[PBE0@PBE] In2Al2PAs3 in No. 8, (010) face, slab thickness = 10.3 Å: ionization potential = 5.91 eV
[DFT-r2SCAN] Laves phase CsBi2, point defect Cd_Bi, substitution level 1/16 (remark: doubtful: it includes the strain energy of another functional's geometry): substitution energy = 0.54 eV
[PBE0@PBE] Sn2S3Se in No. 8, two-dimensional crystal, 2-layer: calculated band gap = 2.40 eV
[DFT-PBE] NiAl7 in No. 2, point defect Al_Ni^{0}, 32-atom host supercell: density of states within about 0.4 eV of the Fermi level = 0.410 states/eV per atom
[SCAN] K2ClI in No. 166, (11-20) face, slab thickness = 11.4 Å: calculated smallest direct gap = 4.447 eV
[DFT-PBEsol] ScSb3Se2Te4, point defect Vac_Sb^{0} (site 3 of 3) in a sheet, 20-atom host supercell (remark: doubtful: the cell, or its vacuum, may be too small for this result): net spin moment of the cell = 1 μB, largest spin moment on one atom = 0.204 μB
[optB88-vdW] LaYGeO5 in Pc, As substituting for O (site 4 of 10), 1 in 20 (remark: doubtful: it includes the strain energy of another functional's geometry): substitution energy = 5.88 eV
[MS2] BiPO4 in No. 63, (100) face, slab thickness = 10.5 Å (remark: doubtful: it includes the strain energy of another functional's geometry): surface energy = 0.47 J/m²
[DFT-PBEsol] Cs2Se3 in No. 36, (100) face, slab thickness = 12.2 Å: electron affinity = 3.55 eV
[MACE-MPA-0 (machine-learned potential)] SnSi2Ge2 in No. 8: energy of formation = 0.08 eV per atom
[DFT-PBEsol] HfNbCN in No. 187, (11-20) face, slab thickness = 3.7 Å (remark: doubtful): density of states within about 0.2 eV of the Fermi level = 0.309 states/eV per atom
[PET-MAD-S 1.6 (machine-learned potential)] In2Ga3AlN6 in No. 8, point defect Al_i^{0}, 36-atom supercell, referenced to the pure elements: defect formation energy = 4.92 eV
[DFT-PBE] MgZnSe2 in P3m1 (remark: without LO-TO splitting): top optical phonon = 281 cm⁻¹
[DFT-PBEsol] β-Li3Sb, point defect Vac_Sb^{0}, 64-atom supercell, Li-rich conditions (remark: doubtful): defect formation energy = 0.72 eV
[HSE06@PBE] Bi2Sb2SeS3Te2, two-dimensional crystal: calculated widest gap near the Fermi level = 1.490 eV, calculated gap between filled and empty levels = 1.490 eV
[DFT-PBE] PdTeSe in No. 156, (11-20) face, slab thickness = 4.0 Å: calculated smallest direct gap = 0.826 eV
[DFT-PBEsol] rutile (TiO2), point defect Al_Ti, +1.2% biaxial strain in the (001) plane, 1/8 doping: substitution energy = 2.59 eV
[r2SCAN+D4] wurtzite MgTe in No. 186, (11-20) face, slab thickness = 9.2 Å (remark: doubtful: it includes the strain energy of another functional's geometry): surface energy = 0.41 J/m²
[WC] CdZn3O4 in No. 8 (remark: doubtful: it includes the strain energy of another functional's geometry): energy of formation = -1.32 eV per atom
[DFT-PBEsol] LiAlSi in P4/nmm: volume = 17.4 Å³ per atom [measured: LiAlSi (F-43m): volume = 17.38 Å³/atom (diffraction)]
[LAK] CrN in I4/mmm, neutral Cr vacancy, 32-atom cell (remark: doubtful): density of states within about 0.4 eV of the Fermi level = 0.338 states/eV per atom, spin polarisation near the Fermi level = -15.87 %
[DFT-PBE] HfSSe in No. 156: calculated smallest direct gap = 1.565 eV
[DFT-PBEsol] Zr3Ni3Sb4 in No. 220, point defect Ni_Zr^{0}, 40-atom host supercell (remark: doubtful: the moment doesn't fit the electron count, so bands are partly filled on this k-mesh): net spin moment of the cell = 0.609 μB, largest spin moment on one atom = 0.193 μB
[DFT (LDA)] Pd3PtSe4S4 in No. 2 (remark: doubtful: it relaxed to a cell whose proportions differ from the given one's by over 8%): volume = 18.9 Å³ per atom